| crystal | symmetry | case | observed | functional | remark | result |
|---|---|---|---|---|---|---|
| NbMoTiVSi4 | Pmm2 | 2 + 2 superlattice | - | PBEsol | - | volume 14.4 Å³/atom |
| In4Al2PNSb4 | P-4m2 | 1 + 1 superlattice | - | LDA | - | energy of formation -0.03 eV/atom |
| Bi2SeTe2 | - | sheet | - | PBE+D3(BJ) | - | ionization energy 5.36 eV |
| In₂EuSi₂ | P4mm | - | - | PBEsol | - | volume 27.3 Å³/atom |
| Nb6InPt | P-4m2 | 2 + 2 superlattice | - | PBEsol | - | density of states within about 0.4 eV of the Fermi level 1.018 states/eV per atom |
| Ni₃Pt₃Mn₂ | Pmmm | - | - | r2SCAN | - | net moment 1.31 μB/atom |
| GeBiSbS₄ | - | 2D form | - | rSCAN | doubtful | electron affinity 6.08 eV |
| Cd₂AsBr | - | 2D form, 2L, parallel, top-layer Cd over bottom-layer Br | - | PBE+D3(BJ) | - | lattice constant a 4.464 Å; mean distance to the nearest neighbour 2.643 Å; height between the outermost atoms 10.99 Å; spacing of the two layers' centres 7.138 Å |
| GaInSeTe | - | 2D form, two monolayers stacked with a 180° twist, selenium above tellurium | - | PBE+D3(BJ) | - | binding energy of the two layers 0.192 J/m² |
| cubic perovskite TaKO₃ | - | - | volume = 12.69 Å³/atom (298 K, diffraction) | PBE | - | volume 13.0 Å³/atom |
| Ni₂RuPtSi₂Ge₂ | Pm | (1,1) superlattice | - | PET-OMat-S (machine-learned potential) | - | elastic Debye temperature 344.1 K |
| CuSrBaO₂Te | P4mm | (1,1) superlattice | - | WC | - | theoretical band gap 0.00 eV |